Simulation summary

[PBEsol] Sc2TaNbN4 (space group P-6m2) (remark: doubtful: it includes the strain energy of another functional's geometry): formation energy = -2.09 eV/atom
[r2SCAN] L21 Ru2FeSn (remark: doubtful: it includes the strain energy of another functional's geometry): formation energy = -0.11 eV/atom
[SevenNet-l3i5 (machine-learned potential)] ordered Hf0.75Ti0.25C (space group R-3m): formation energy = -0.95 eV/atom
[SevenNet-0 (machine-learned potential)] Hf2S (space group P6_3/mmc): formation energy = -1.03 eV/atom
[LDA] ZrTiO4 (space group Pc): formation energy = -3.63 eV/atom [experiment: ZrTiO4 (alloy, Pbcn): formation enthalpy = -2024 kJ/mol (298.15 K, oxide-melt solution calorimetry)]
[MACE-MPA-0 (machine-learned potential)] RuRhCoAl3 (space group Amm2): formation energy = -0.80 eV/atom
[rev-vdW-DF2] RuGe (space group Pm-3m) (remark: doubtful: it includes the strain energy of another functional's geometry): formation energy = -0.09 eV/atom
[PBE] Co2GeS2Se (space group P2_1) (remark: doubtful: it includes the strain energy of another functional's geometry): formation energy = -0.29 eV/atom
[PBE] In3Ga3SbP5 (space group P31m) (remark: doubtful: it includes the strain energy of another functional's geometry): formation energy = -0.25 eV/atom
[PET-OMat-S (machine-learned potential)] CdGeSn4S3Se3 (space group P2/m): formation energy = -0.38 eV/atom
[PBEsol] K6Si2O7 (space group P2_1/c): formation energy = -2.22 eV/atom
[LDA] GeSb2Se2Te2 (space group R3m): formation energy = -0.13 eV/atom
[PBEsol] Hf2TiSiO8 (space group Imm2): formation energy = -3.20 eV/atom
[PBE+D3(BJ)] corundum-type In2O3 (space group R-3c) (remark: doubtful: it includes the strain energy of another functional's geometry): formation energy = -1.64 eV/atom [experiment: formation enthalpy = -925.92 kJ/mol (α, 298 K)]
[SevenNet-l3i5+D3(BJ) (machine-learned potential)] Hf2ZrS6 (space group C2/m), 2D sheet, 1-layer: formation energy = -1.59 eV/atom
[MACE-MPA-0 (machine-learned potential)] ordered Sn0.25Si0.75 (space group C2/m): formation energy = 0.09 eV/atom
[PET-OMat-S (machine-learned potential)] TiTaGe2Si2 (space group F222): formation energy = -0.40 eV/atom
[LAK] MoP2 (space group C2/m) (remark: doubtful: it includes the strain energy of another functional's geometry): formation energy = -0.39 eV/atom
[r2SCAN] Sc2CN (space group P4/mmm): formation energy = -1.22 eV/atom
[vdW-DF-cx] ZrNiGe2 (space group Pmn2_1) (remark: doubtful: it includes the strain energy of another functional's geometry): formation energy = -0.46 eV/atom
[PBE+D3] Cs2AgInCl6 double perovskite (space group Fm-3m) (remark: doubtful: it includes the strain energy of another functional's geometry): formation energy = -1.69 eV/atom
[PET-OMat-S (machine-learned potential)] Pd3PtGe2Si2 (space group Pm): formation energy = -0.50 eV/atom
[MACE-MPA-0 (machine-learned potential)] Pd5PtGa2 (space group I4/mmm): formation energy = -0.46 eV/atom
[PW91] CuPt-ordered InGaSb2 (space group R3m) (remark: doubtful: it includes the strain energy of another functional's geometry): formation energy = -0.13 eV/atom